Simulation summary

| compound | symmetry | system | functional | remark | theoretical band gap Eg [eV] | measured |
|---|---|---|---|---|---|---|
| WP | P63mc | - | RPBE | - | 0.00 | WP (Pnma): band gap 0 eV (a metal, no gap) |
| monoclinic Tl3AsSe2S | #8 | +2.25% (001) biaxial strain, out-of-plane dimension fixed | HSE06@PBE | doubtful: the step to a band edge, which was taken from another method's bands, may not hold here | 1.00 | - |
| Mg4S2SeTe | Cmmm | - | HSE06@PBE | - | 1.77 | - |
| rhombohedral Li2MgMn3O8 | #166 | - | HSEsol | - | 3.32 | - |
| monoclinic GeSiO4 | #9 | - | HSE06@PBE | - | 6.25 | - |
| HfZr2TiSe8 | P2/m | -1% biaxial strain in the (100) plane | rev-vdW-DF2 | - | 0.00 | - |
| tetragonal Cd3Al | #123 | - | GGA-PBE | - | 0.00 | - |
| rhombohedral Cd4ZnSe4Te | #160 | -2% [0001] uniaxial strain | HSEsol | - | 0.72 | - |